Computed values

With DFT-r2SCAN, we obtain for cubic AsLiMgPt (F-43m) a bulk modulus B of 100 GPa.
With HSE12, we obtain for orthorhombic Al3Rh5 (Cmmm) a computed E_gap of 0.00 eV.
With DFT-PBEsol, we obtain for cubic PbSe3Ti (Pm-3m) a V/N of 24.0 Å^3/atom.
With DFT-PBEsol, we obtain for rhombohedral CeOPZn (R-3m) an a of 3.931 Å, a lattice parameter c of 30.45 Å, a ρ_calc of 6.174 g/cm³, a mean nearest-neighbour distance of 2.353 Å, a shortest bond length from P to its first coordination sphere of 2.382 Å and a longest P bond length in the first coordination shell of 2.511 Å. In the lab, it shows a = 4.012, c = 31.21 Å.